Calculated properties

Within PBEsol, HfZrCN (space group R3m) is found to have a cell volume per atom of 12.1 Å3/atom.
CdSnHg2S4 (space group P4/mmm) was studied in PBE, where its cell volume per atom equals 22.5 Å3/atom.
TaWMo (space group Amm2) was studied in PET-OMAD-S (machine-learned potential), where its cell volume per atom equals 16.1 Å3/atom.
Within PBE, AlGa3N4 (space group Cm) is found to have a cell volume per atom of 11.5 Å3/atom.
Ti3NbC4 (space group Pm-3m) was studied in MACE-MPA-0 (machine-learned potential), where its cell volume per atom equals 10.5 Å3/atom.
CuO (copper(II) oxide) (space group P42/mmc) was studied in PBEsol, where its cell volume per atom equals 10.8 Å3/atom. As measured, CuO (C2/c) has a volume of 10.11 Å³/atom (diffraction).
YSc4Al3N8 (space group Pm) was studied in PBEsol, where its cell volume per atom equals 10.6 Å3/atom.
Within PBE, Si2SbAs3O14 (space group P3) is found to have a cell volume per atom of 13.9 Å3/atom.
Within r2SCAN, NbTaC2 (space group P-6m2) is found to have a cell volume per atom of 13.1 Å3/atom.
Within PET-MAD-S 1.6 (machine-learned potential), InBAsP (space group Pmn21) is found to have a cell volume per atom of 18.8 Å3/atom.
Within PET-OMAD-S (machine-learned potential), GeSc2Te4 (space group I-4m2) is found to have a cell volume per atom of 28.0 Å3/atom.
Within LDA, TaWC2 (space group P4/mmm) is found to have a cell volume per atom of 10.4 Å3/atom.
SrB6 (space group Pm-3m) was studied in PBEsol, where its cell volume per atom equals 10.4 Å3/atom.
Within LDA, Sc3AlN4 (space group Pm-3m) is found to have a cell volume per atom of 10.3 Å3/atom.
orthorhombic NiGe (space group Pnma) was studied in LDA, where its cell volume per atom equals 12.8 Å3/atom. In experiments on NiGe (Pnma), the volume is 13.40 Å³/atom (diffraction).
Within PBE, Au (space group Fm-3m) is found to have a cell volume per atom of 18.2 Å3/atom. Measurements on it find a volume of 16.96 Å³/atom (diffraction).
rock-salt strontium sulphide was studied in r2SCAN, where its cell volume per atom equals 27.6 Å3/atom. In experiments on it, the volume is 27.14 Å³/atom (diffraction).
GeSnSiN4 (space group Cm) was studied in PBE, where its cell volume per atom equals 10.7 Å3/atom.
Within PBE+D3(BJ), WMo3S4Se4 (space group R3m) is found to have a cell volume per atom of 18.3 Å3/atom.
Within PBE, GaRu3 (space group P63/mmc) is found to have a cell volume per atom of 14.0 Å3/atom.
Cd2MgSe2S (space group P21) was studied in LDA, where its cell volume per atom equals 25.7 Å3/atom.
Within PET-MAD-S 1.6 (machine-learned potential), chalcostibite-type copper antimony diselenide is found to have a cell volume per atom of 24.2 Å3/atom.
Within PBE+D3(BJ), In2TeSe (space group R3m) is found to have a cell volume per atom of 31.9 Å3/atom.
LuNi2B2C (lutetium nickel borocarbide) (space group I4/mmm) was studied in PET-MAD-S 1.6 (machine-learned potential), where its cell volume per atom equals 10.4 Å3/atom.
Hg5SSe4 (space group R3m) was studied in Stillinger-Weber (force field), where its cell volume per atom equals 27.5 Å3/atom.
SnSi5C6 (space group P31m) was studied in LDA, where its cell volume per atom equals 10.8 Å3/atom.
Within PET-OMat-S (machine-learned potential), AlIn4P3As2 (space group R3m) is found to have a cell volume per atom of 26.4 Å3/atom.
AlInSO2 (space group P1) was studied in PBEsol, where its cell volume per atom equals 16.2 Å3/atom.
Within r²SCAN+rVV10, LiNbO3-type lithium metatantalate is found to have a cell volume per atom of 10.4 Å3/atom. When it is measured, the volume is 10.57 Å³/atom (293 K, diffraction).
Within r2SCAN, TiNbMo2 (space group Imm2) is found to have a cell volume per atom of 16.3 Å3/atom.
Within PET-OMAD-S (machine-learned potential), CaF2 (calcium difluoride) (space group Fm-3m) is found to have a cell volume per atom of 13.3 Å3/atom. In experiments on it, the volume is 13.59 Å³/atom (298 K, diffraction).
zinc-blende magnesium selenide was studied in rev-vdW-DF2, where its cell volume per atom equals 27.2 Å3/atom.